DFT results

Calculations on CrNaSe2 (space group C2/m) (under an applied pressure of 3 GPa) with PBEsol (remark: not the ground state) yield a max. atomic spin moment ms of 2.701 Bohr magnetons. Measurements on CrNaSe2 (R-3m) at ambient pressure find an ordered moment of 2.3 μB (for Cr, neutron diffraction). With r2SCAN, we obtain for N3NbV2 (space group P-6) a mass per unit volume of 6.497 g/cm^3, a mean nearest-neighbor separation of 1.958 Å, a unit cell dimension a of 5.008 Å, a c-axis length of 2.786 Å and an average distance from the V site to its first coordination shell of 2.006 Å. Calculations on KNaMnF4 (space group P4/mmm) with PBE+U yield a unit cell dimension a of 4.211 Å and a c-axis length of 12.83 Å. Calculations on YScInN3 (space group Imm2) with PBEsol yield a formation energy per atom of -1.23 eV per atom. With HSEsol, we obtain for InN3Sc2 (space group P-3m1) a calculated band gap of 2.08 eV. With MACE-MPA-0 (machine-learned potential), we obtain for GaIn3O6 (space group R3) a V/N of 12.3 Å³/atom. Calculations on PbSnO3 (space group P4mm) with GW (G0W0@PBE) yield a calculated band gap of 2.57 eV. In experiments on PbSnO3 (Fd-3m), the band gap is 2.8 eV (powder, UV-vis diffuse reflectance). With PBEsol, we obtain for C2GeSi11 (space group R3m) (+2.4% (0001) biaxial strain) a DOS within ~0.4 eV of EF of 0.102 states/eV per atom, an energy relative to the unstrained structure of 11.48 meV/atom and an average of the two in-plane principal stresses (tension taken as positive) of 4.402 GPa. Calculations on LaSnZn (space group Ima2) (ε_[010] = +0.8%, uniaxial) with PBEsol yield a V/N of 25.1 Å³/atom. Calculations on Ba2ScTaO6 (space group P4/mmm) with SevenNet-l3i5 (machine-learned potential) yield a polycrystalline shear modulus in the Voigt-Reuss-Hill approximation of 87.93 GPa, a polycrystalline Young's modulus (Hill) of 218.3 GPa, a C11 of 289.0 GPa, a C12 of 86.76 GPa, a C13 of 76.71 GPa and a C33 of 220.1 GPa. With r²SCAN+D4, we obtain for wurtzite indium monophosphide (space group P63mc) (uniaxial [0001] strain of +2%, laterally clamped) (remark: doubtful) an average high-frequency dielectric constant of 9.492. Measurements on unstrained InP (F-43m) find an electronic permittivity of 9.6 (table mostly at 300 K). Calculations on hafnium zirconate (space group Cmmm) (+0.5% (001) biaxial strain) with PBE (remark: without LO-TO splitting) yield an ω_max(Γ) of 755 1/cm. With PBE, we obtain for fluorite-type AuGa2 a bulk modulus of 70 GPa. With PBEsol, we obtain for BInSb2 (space group P-4m2) (-2% (001) biaxial strain) a DOS within ~0.2 eV of EF of 0.178 states/eV per atom. With revTPSS, we obtain for Pb3Si7 (space group R3m) (remark: doubtful: it includes the strain energy of another functional's geometry) a formation energy per atom of 0.45 eV per atom. Calculations on CdZn2O3 (space group Cm) (+2.4% biaxial strain in the (001) plane) with PBEsol yield a V/N of 13.5 Å³/atom.